Measurements on unstrained SiP (Cmc21) find a volume of 20.64 Å³/atom (293 K, diffraction). SiP [P$\bar{3}$m1] (-1% biaxial strain in the (0001) plane) was studied in r2SCAN+rVV10, where its volume per atom equals 20.4 Å^3/atom.

BaMgIn$_2$ [Fm$\bar{3}$m] was studied in hybrid DFT (HSE06), where its volume per atom equals 30.1 Å^3/atom.

Within HSE06+D3(BJ), Hf$_4$ZrS$_9$Te [P3m1] is found to have a volume per atom of 21.9 Å^3/atom.

SrPtO3 [Cmcm] was studied in DFT (PBEsol), where its volume per atom equals 12.3 Å^3/atom.

Within r2SCAN+SOC, Pt$_3$In$_2$Cu [P$\bar{3}$m1] is found to have a volume per atom of 16.7 Å^3/atom.

WRu$_5$ [P$\bar{6}$2m] was studied in OFR2, where its volume per atom equals 13.8 Å^3/atom.

Pd$_9$Mg$_2$Zn [P$\bar{3}$m1] was studied in r2SCAN-L, where its volume per atom equals 15.3 Å^3/atom.

VTa$_5$Pt$_2$ [P$\bar{4}$m2] was studied in DFT (PBEsol), where its volume per atom equals 16.4 Å^3/atom.